Computed values

* Sc5Sb2Te2 (space group Cmce): r²SCAN+rVV10 volume 23 Å³/atom
* NbNi4As2 (space group P42/mnm), (201) face, no spin: r2SCAN surface energy 1.6 J/m2
* BiHf15O32 (space group P1): r2SCAN volume 12 Å³/atom
* Ac2ScGaO6 (space group P21/c): r2SCAN density 8.44 g/cm³, energy above competing phases -3 meV/atom, cohesive energy 6.47 eV/atom
* Ag4PbMg13In2Te20 (space group I-4), temperature: 300: Boltzmann equation in PET-MAD, on a structure that the potential relaxed and DFT didn't mean lattice thermal conductivity at 300 K by the Boltzmann equation in a learned potential 1.92 W/(m K), lattice thermal conductivity in its best direction at 300 K by the Boltzmann equation in a learned potential 1.95 W/(m K), lattice thermal conductivity in its worst direction at 300 K by the Boltzmann equation in a learned potential 1.87 W/(m K), ratio of the best direction's lattice thermal conductivity to the worst's at 300 K by the Boltzmann equation in a learned potential 1.04, mean lattice thermal conductivity with one isotope of each element at 300 K by the Boltzmann equation in a learned potential 1.93 W/(m K), mean width of the phonons, as a share of their frequency, at 300 K by the Boltzmann equation in a learned potential 1.86 %
* BeV2O6 (space group C2): r²SCAN+U shear modulus 22 GPa, Young's modulus 47 GPa
* BaMg3Al2Ge2O10Cl2 (space group C2), carriers: electrons: HSE06 with spin-orbit coupling where it matters, at 300 K density-of-states mass of the electrons in HSE06 0.39 mₑ
* grossular (Ca3Al2Si3O12): an estimate of Ce³⁺'s light (r²SCAN+U ΔSCF and a learned potential's force constants, scaled to measurement) estimated energy of Ce³⁺'s 5d-4f emission 2.47 eV